DFT results

| compound | symmetry | system | method | remark | average volume per atom [Å³ per atom] | measured |
|---|---|---|---|---|---|---|
| monoclinic Si2H2Cl4 | P21/c | - | r²SCAN+D3(BJ) | - | 23.0 | - |
| rhombohedral CdCN2 (cadmium carbodiimide) | R-3m | -0.8% (0001) biaxial strain | GGA-PBEsol | - | 13.0 | unstrained CdCN2 (R-3m): volume = 13.10 Å³/atom (diffraction) |
| Zr2V2S7Se | Cm | - | r²SCAN | - | 21.4 | - |
| cubic Pu4SeS3 | Pm-3m | - | SevenNet-l3i5 (machine-learned potential) | - | 22.8 | - |
| Tl2CdGeO4 | I-4 | - | HSE | doubtful: it relaxed to a cell whose proportions differ from the given one's by over 8% | 18.0 | - |
| HfTi4MoSi4 | P4/m | - | r²SCAN | - | 15.3 | - |
| rhombohedral Zr7Ni6 | R-3m | - | GGA-PBEsol | - | 16.0 | - |
| V4AuAlC2 | P-6m2 | - | MACE-MPA-0 (machine-learned potential) | - | 12.4 | - |
| monoclinic Y6Si2PTe3 | C2/m | +2% (001) biaxial strain | GGA-PBEsol | - | 26.4 | - |
| C6H8B2O4 | P-1 | +1.2% biaxial strain in the (010) plane | r²SCAN+D3(BJ) | - | 8.8 | unstrained C6H8B2O4 (P-1): volume = 9.30 Å³/atom (293 K, diffraction) |
| lonsdaleite germanium | - | - | DFT-LDA | - | 22.3 | Ge (Fd-3m): volume = 22.63 Å³/atom (diffraction) |
| rhombohedral PtAu2AgIn2 | R3m | - | GGA-PBEsol | - | 20.7 | - |
| Pb2BiTaO6 | P4/mmm | at 8 GPa | MACE-MPA-0 (machine-learned potential) | - | 14.8 | - |
| orthorhombic Cs2RbMg12As9 | Cmmm | - | PET-MAD-S 1.6 (machine-learned potential) | - | 26.6 | - |
| Zr2InN MAX phase | - | -0.8% (0001) biaxial strain | GGA-PBEsol | - | 16.9 | - |
| rhombohedral BeMg6Te7 | R3 | - | r²SCAN-L | - | 31.5 | - |
| PdNiCu3 | C2/c | - | GGA-PBEsol | - | 11.8 | - |
| tetragonal FeCo3Zn4 | P4/mmm | +1.5% (001) biaxial strain | SevenNet-0 (machine-learned potential) | - | 12.3 | - |
| cubic Cd3In | Pm-3m | - | rSCAN | - | 22.7 | - |
| monoclinic Ta7W | C2/m | - | r²SCAN | - | 17.8 | - |
| tetragonal Sc2Ti2Ni7Pd5 | I-42m | +1.5% (001) biaxial strain | MACE-MPA-0 (machine-learned potential) | - | 14.0 | - |
| Ni9ZnBi2 | P4/mmm | - | vdW-DF2 | - | 14.4 | - |
| tetragonal TaTi | P4/nmm | -3% (100) biaxial strain | GGA-PBEsol | - | 16.8 | - |
| Ti2Sn3S6Se4 | P3m1 | - | PET-OMat-S+D3(BJ) (machine-learned potential) | - | 22.1 | - |
| monoclinic Hf2TiPd4Bi4 | Pm | - | GGA-PBEsol | - | 21.3 | - |
| tetragonal CaFe2C2 | I4/mmm | P = 2 GPa | MACE-MPA-0 (machine-learned potential) | - | 11.7 | - |
| monoclinic LiAsO2 (lithium metaarsenite) | P21/m | - | r²SCAN+D3(BJ) | - | 12.7 | - |
| tetragonal Zr3Ga2 | P4/mbm | - | MACE-MPA-0 (machine-learned potential) | - | 20.2 | volume = 19.94 Å³/atom (diffraction) |
| tetragonal BaSe2O | P-421m | - | MACE-MPA-0 (machine-learned potential) | - | 27.0 | - |
| orthorhombic C6H10N2O4 | Ibam | - | r²SCAN+D3(BJ) | - | 7.8 | volume = 8.17 Å³/atom (293 K, diffraction) |
| tetragonal Rb4WO5 | I4 | - | GGA-PBEsol | - | 19.9 | - |
| AlInBi4Se8 | P2/m | -1% uniaxial strain along [100] | r²SCAN | - | 27.5 | - |